First-principles data

Task: estimate the PBE+D3(BJ) result for SnCuO2 (#99) (remark: doubtful).
Answer: volume 15.5 Å³/atom

Q: What does LDA give for GaAl (#166) (-1.5% biaxial strain in the (10-10) plane)?
A: The volume is 16.3 Å³/atom.

Q: What does r²SCAN give for Sn3Si2GeS12 (#3) (at 2.5 GPa)?
A: The volume is 23.0 Å³/atom.

Q: What does PBE give for MoPb2 (P6222)?
A: The volume is 22.7 Å³/atom.

Q: What does r²SCAN+rVV10 give for SnSe (#129)?
A: The volume is 27.9 Å³/atom.
As measured, SnSe (Fm-3m) has a volume of 27.27 Å³/atom (diffraction).

Q: What does PET-MAD-S 1.6 (machine-learned potential) give for rock-salt NaBr (Fm-3m) (+0.75% biaxial strain in the (111) plane)?
A: The volume is 26.6 Å³/atom.
When unstrained NaBr (Fm-3m) is measured, the volume is 26.65 Å³/atom (305 K, diffraction).

Q: What does PBE+D3(BJ) give for TeSe11 (#5) (-1.2% biaxial strain in the (001) plane)?
A: The volume is 24.6 Å³/atom.

Task: estimate the PBEsol result for SnGeSi4O12 (#5).
Answer: volume 13.5 Å³/atom